Compound  Symmetry  System  Theory  Result  lab value
Ta₂NbN₃  R32, No. 155  under biaxial strain of +1.6% in the (101̄0) plane  DFT (r2SCAN)  lowest zone-centre optic mode frequency (negative when imaginary) 210.0 cm-1  -
silver gallium telluride  I4̄2d, No. 122  -  DFT (r2SCAN)  mass density 5.860 g/cc; mean NN distance 2.679 Å; lattice parameter a 6.357 Å; c-axis length 12.14 Å; Ag-site bond length averaged over the 4 nearest neighbours 2.783 Å  density 6.08 g/cm³ (chalcopyrite, 298 K), a = 6.301, c = 11.96 Å (chalcopyrite, 298 K)
InGaP₂  R3m, No. 160  same cell size and shape as InGaAs₂  MACE-MPA-0 (machine-learned potential)  elastic stiffness constant C44 26.81 GPa; Hill-averaged Poisson ratio 0.214; longitudinal wave velocity of the polycrystalline aggregate 4.580 km s⁻¹; transverse elastic wave velocity in the polycrystal 2.764 km s⁻¹; Debye temperature from elastic wave velocities 303.9 K  -
Co₂Ti₂NiCuAl₆  Pmm2, No. 25  -  MACE-MPA-0 (machine-learned potential)  bulk modulus K 147 GPa  -
TaNbO₅  I4mm, No. 107  -  MACE-MPA-0 (machine-learned potential)  cell volume per atom 19 Å3/atom  -
antifluorite potassium telluride  -  -  DFT-PBE  static relative permittivity 6  -
Hf₃ZrO₈  Pmm2, No. 25  uniaxial [001] strain of -1%  DFT (LDA)  calculated energy gap 4.2 eV  -
In₃GaSe₃S  -  2D sheet, isotropic in-plane strain of +1.2%  DFT (LDA)  calculated lowest direct bandgap 1.627 eV  -
chalcopyrite silver indium diselenide  -  under biaxial strain of +1% in the (001) plane  DFT-PBEsol  cell volume per atom 27 Å3/atom  unstrained AgInSe2 (I-42d): volume 27.27 Å³/atom (diffraction)
BaSrTiSnO₆  Pmmm, No. 47  under biaxial strain of +2.4% in the (100) plane  rigid-ion Morse (force field)  cell volume per atom 13 Å3/atom  -
MoAl₅  P6₃22, No. 182  +2% strain along [0001], no Poisson relaxation  DFT-PBEsol  DOS near E_F (about ±0.4 eV) 0.206 states/eV per atom; strain-induced change in total energy 5.129 meV per atom; σ (uniaxial, tension positive) 5.311 GPa  -
gallium(III) phosphide  -  under biaxial strain of +1% in the (110) plane  GW (G₀W₀@PBE)  calculated lowest direct bandgap 2.569 eV  unstrained GaP (zincblende, F-43m): smallest direct gap 2.8 eV (0 K)
γ-titanium aluminide  -  under biaxial strain of -2.4% in the (100) plane  MEAM (force field)  cell volume per atom 16 Å3/atom  -
Sc2InAlN4  P4/mmm  -  DFT-PBEsol  electron effective mass m* 0.27 mₑ  -
silicon  -  -  PET-OMat-S (machine-learned potential)  cell volume per atom 20 Å3/atom  volume 20.02 Å³/atom (diffraction)
ZrNb₅N₆  C2/m, No. 12  -  PET-OMat-S (machine-learned potential)  ΔE_f -1.1 eV/atom  -